pyrite-type PdF2: calculated and measured properties

### Formation energy
| source | value | notes |
|---|---|---|
| BEEF-vdW | -1.169 eV/atom | calculated |
| DFT (PBEsol) | -1.041 eV/atom | calculated |
| r2SCAN meta-GGA | -1.413 eV/atom | calculated |
| r2SCAN0 | -1.683 eV/atom | calculated |
| HSE06 hybrid DFT | -1.367 eV/atom | calculated |
| expt. | -495 kJ/mol, or -1.71 eV/atom | formation enthalpy, cubic (fluorite-type) |

### Lattice constant a
| source | value | notes |
|---|---|---|
| DFT (PBEsol) | 5.27 Å | calculated |
| r2SCAN meta-GGA | 5.29 Å | calculated |
| expt. | 5.32 Å | cubic, distorted fluorite type |
| expt. | 5.329 Å | diffraction |
| expt. | 5.322 Å | cubic, distorted fluorite type, 293 K, neutron diffraction |